First-principles data

Y$_{2}$Pt$_{2}$Ni (Immm, No. 71) | DFT-PBEsol | volume per atom 19.3 Å³ per atom
Mg$_{2}$HfS$_{3}$O (Cm, No. 8) | r2SCAN+D3(BJ) | volume per atom 20.4 Å³ per atom
rock salt CdO | DFT (LDA) | volume per atom 12.7 Å³ per atom; vs experimental value: volume 12.95 Å³/atom (diffraction)
Sr$_{2}$LuPO$_{6}$ (Fm$\bar{3}$m, No. 225), initially in the Fm-3m phase | DFT (LDA) | volume per atom 11.4 Å³ per atom